Calculated properties

iodine(V) fluoride (Cmc21, No. 36); OFR2 (remark: doubtful); mean electron mass: 1.39 electron masses
Pb3P2Se6 (P-3, No. 147), +1% uniaxial deformation along [1-100]; PBEsol; mean electron mass: 0.38 electron masses
Rn (P63/mmc, No. 194); RS-DDH; theoretical band gap: 8.06 eV
CeHI2 (R3m, No. 160); r2SCAN+D3(BJ); volume: 29.2 Å³ per atom
kappa-aluminum(III) oxide; r2SCAN; lattice constant a: 4.834 Å; lattice constant b: 8.307 Å; lattice constant c: 8.931 Å; density: 3.777 g/cm³; mean distance to the nearest neighbour: 1.797 Å [experiment: a = 4.844, b = 8.33, c = 8.955 Å (diffraction, on the paper's own axes), density 3.72 g/cm³ (κ)]
Ba2PtCuSb2 (P-6m2, No. 187); MACE-MPA-0 (machine-learned potential); lowest optical phonon at the zone centre (negative if imaginary): 46.81 cm⁻¹
YCdAsO (P4/nmm, No. 129), lattice parameters set to YZnAsO values; DSH; theoretical smallest direct gap: 2.079 eV
Ti3Cu (Pm-3m, No. 221); r2SCAN (remark: without LO-TO splitting); top optical phonon: 267 cm⁻¹
Rb2AgTlF6 (C2/m, No. 12), +1% uniaxial deformation along [100]; r2SCAN; mean electron mass: 0.54 electron masses
IrGe4 (P3121), -4.5% biaxial strain in the (0001) plane, other dimensions held; PBEsol; density of states within about 0.4 eV of the Fermi level: 0.251 states/eV per atom; energy relative to the unstrained cell: 71.03 meV/atom; mean in-plane stress, positive in tension: -16.09 GPa
ordered Ta0.5Nb0.5Co2 (F-43m, No. 216); PBEsol; volume: 12.2 Å³ per atom
In7P3As3Sb (Imm2, No. 44), strained +2.25% in shear between [100] and [001]; AK13; theoretical band gap: 0.71 eV
ZrTaV4 (Cm, No. 8); PET-OMAD-S (machine-learned potential); shear modulus (Hill average): 22.45 GPa; Young's modulus (Hill average): 64.15 GPa; highest zone-centre vibration of the computed cell: 332.2 cm⁻¹; energy relative to the Pmma order: 0.961 meV/atom; Poisson's ratio (Hill average): 0.429; longitudinal speed of sound in a polycrystal: 4.563 km/s
Sr3V2O8 (R-3m), +3% biaxial strain in the (0001) plane, other dimensions held; PBEsol; mean electron mass: 2.01 electron masses
Li2TlNbO4 (I-42m, No. 121); SevenNet-l3i5 (machine-learned potential); bulk modulus: 44 GPa
Ga4BPAs4 (Imm2, No. 44); GW (G0W0 from r2SCAN); theoretical smallest direct gap: 0.929 eV
ordered AlAs0.2Sb0.8 (I-4, No. 82); r2SCAN; hole mass (harmonic mean over directions): 0.215 m_e; shear modulus (Hill average): 34.63 GPa; Young's modulus (Hill average): 86.97 GPa; elastic constant C11: 98.66 GPa; elastic constant C12: 36.02 GPa
Mg3HfRh8 (P3m1, No. 156); PBEsol; energy of formation: -0.37 eV per atom
In2SnO (P63/mmc); MACE-MPA-0 (machine-learned potential); volume: 21.8 Å³ per atom
delta-tantalum(III) nitride, at 2.5 gigapascals; optB88-vdW; volume: 10.7 Å³ per atom [experiment: TaN (P6/mmm) at ambient pressure: volume 11.28 Å³/atom (diffraction)]
HfAg5 (P4/mmm); HSE06; theoretical band gap: 0.00 eV
Au5LaS4 (P-1, No. 2); GW (G0W0 from HSE06); theoretical band gap: 1.60 eV
Ca2LaPt2PdGa3 (Amm2, No. 38), at 9 gigapascals; r2SCAN (remark: doubtful: the k-mesh, or the interpolation on it, may be too coarse); lattice constant a: 4.043 Å; lattice constant b: 12.07 Å; lattice constant c: 6.928 Å
HfNb2P (Cmcm, No. 63), (001) in-plane biaxial strain of +3%; PET-OMat-S (machine-learned potential); energy relative to the unstrained cell: 23.07 meV/atom; mean in-plane stress, positive in tension: 6.647 GPa